Calculated properties

* Ta2V3Co [R-3m]: HSE06 volume 14 Å³ per atom
* PoTeCl$_2$ [C2/m]: optPBE-vdW mean electron effective mass 0.20 electron masses
* YAgSSe [Cmm2]: HSE06 calculated smallest direct gap 1.839 eV, hole mass (harmonic mean over directions) 0.550 m_e
* Pd5Pt [P4/mmm], on the lattice of Pd5Ni: r2SCAN (remark: without LO-TO splitting) highest zone-center phonon frequency 242 cm⁻¹
* MgCN$_2$ (magnesium cyanamide) [R$\bar{3}$m], under 12 GPa pressure: MACE-MPA-0 (machine-learned potential) volume 10 Å³ per atom
* La$_4$CuIn$_3$ [Pmm2], +0.5% axial strain in the [010] direction: HSE06 density of states within about 0.2 eV of the Fermi level 0.701 states/eV per atom, energy relative to the unstrained cell 0.122 meV/atom, uniaxial stress, positive in tension 0.149 GPa
* Ta$_3$V$_3$N$_4$ [P4mm]: LDA density of states within about 0.2 eV of the Fermi level 0.477 states/eV per atom
* LaCuGe$_2$ [R$\bar{3}$m]: PBEsol bulk modulus 90 GPa
* Hf$_2$GaN [P6$_3$/mmc], +1.5% axial strain in the [1$\bar{1}$00] direction: PBEsol (remark: doubtful) density of states within about 0.2 eV of the Fermi level 0.297 states/eV per atom
* TiPt2Al [Fm-3m]: EAM (force field) volume 16 Å³ per atom
* HgZn3S3Te [R3m], -0.8% uniaxial strain along [1-100]: Stillinger-Weber (force field) lowest optical phonon at the zone centre (negative if imaginary) 40.37 cm⁻¹
* NaTl$_3$Br$_4$ [Cmmm], +1% axial strain in the [010] direction: PBEsol calculated band gap 1.8 eV
* Ag$_3$As$_{11}$ [Cm], -2% equibiaxial strain in (001): HSE06 (remark: doubtful: a label or description may not fit the structure that was computed) strain normal to the (001) plane 1.434 %
* Cs$_2$POF$_5$ [I4mm]: r2SCAN lowest optical phonon at the zone centre (negative if imaginary) 61.61 cm⁻¹, mean electronic relative permittivity 2.050, long-wavelength refractive index (mean over directions) 1.432, birefringence (extraordinary less ordinary index) -0.003
* ordered GaSb$_{0.2}$As$_{0.8}$ [I$\bar{4}$m2]: r2SCAN (remark: without LO-TO splitting) highest zone-center phonon frequency 272 cm⁻¹
* Al$_8$P$_3$As$_4$Sb [Pm]: r2SCAN formation energy -0.6 eV per atom
* Ti4Pt4In2BiSb [I-4]: PBEsol volume 20 Å³ per atom
* Ca$_2$Pt$_3$Si [R$\bar{3}$m]: PBEsol elastic constant C33 238.1 GPa, elastic constant C44 35.79 GPa, Drude plasma energy (mean over directions) 4.904 eV, Drude plasma energy (in the basal plane) 3.934 eV, Drude plasma energy (along c) 6.418 eV, resistivity times mean free path, ρλ (mean over directions) 12.80 10⁻¹⁶ Ω m²
* BeZnGe$_2$N$_4$ [I$\bar{4}$], under 3 GPa pressure: LDA calculated band gap 2.6 eV
* SiF$_4$ (silicon tetrafluoride) [I$\bar{4}$3m], under 6 GPa pressure: r²SCAN+D3(BJ) (remark: without LO-TO splitting) highest zone-center phonon frequency 988 cm⁻¹
* CrFeB$_2$ [Amm2]: MS-B86bl density of states within about 0.2 eV of the Fermi level 0.365 states/eV per atom, mean Fermi velocity 3.455 10⁵ m/s, spin polarisation near the Fermi level -21.54 %, largest spin moment on one atom 1.804 μB
* Sc$_6$SiGe$_2$Se$_3$ [C2/m]: HSEsol density of states within about 0.4 eV of the Fermi level 0.162 states/eV per atom, energy of mixing from Sc2GeSe and Sc2SiSe in the R-3m structure 0.066 meV/atom
* L21 ZrCu$_2$In: HSE06 volume 16 Å³ per atom [lab value: volume 16.15 Å³/atom (diffraction)]
* RuIrNiAl$_3$ [P4mm]: r²SCAN+rVV10 volume 13 Å³ per atom